compound, symmetry, method, average volume per atom [A^3/atom], measured
orthorhombic OsCsTeO6, No. 74, DFT (r2SCAN), 15, -
monoclinic SrGe2O3S2, No. 14, DFT (r2SCAN), 19, -
Fr2AsBr5, I4mm, r²SCAN+rVV10, 40, -
triclinic NpAg2KBr8, No. 2, r²SCAN+rVV10, 32, -
orthorhombic Bi2Pd8Se, No. 71, DFT (r2SCAN), 18, -
tetragonal ZnRh9Cr2, No. 123, DFT (r2SCAN), 14, -
monoclinic PaCa2Rb3Se6, No. 12, r²SCAN+rVV10, 31, -
triclinic C24H34Cl4N2O4Ti, No. 2, r²SCAN+rVV10, 10, -
monoclinic Au2Ba2Sb, No. 12, r²SCAN+rVV10, 32, -
triclinic Sr17Ge6N14, No. 2, DFT (r2SCAN), 21, -
VGa12Al6, R-3, DFT (r2SCAN), 18, -
monoclinic La2Br5, No. 11, r²SCAN+rVV10, 32, volume = 32.13 Å³/atom (diffraction)
rhombohedral Ti4BaSe8, No. 166, r²SCAN+rVV10, 27, -
tetragonal RhVTa2, No. 123, DFT (r2SCAN), 16, -
CsBiSnTe3, P21/m, r²SCAN+rVV10, 41, -
cubic AmFeCaNaO6, No. 216, r²SCAN+U, 13, -
trigonal NpInLiCl6, No. 163, r²SCAN+U, 30, -
tetragonal Cu2K3Br2Cl5, No. 139, r²SCAN+U+rVV10, 25, -
cubic sodium tetracyanidoborate (NaBC4N4), No. 227, DFT (r2SCAN), 20, -
orthorhombic Al6Ir5Rh, No. 65, DFT (r2SCAN), 13, -
orthorhombic Sn2CoY3, No. 62, DFT (r2SCAN), 26, -
tetragonal CuMn4Hf5, No. 123, DFT (r2SCAN), 17, -
ScTiIrZn, F-43m, DFT (r2SCAN), 16, -
orthorhombic AlCu4Ce, No. 65, DFT (r2SCAN), 16, -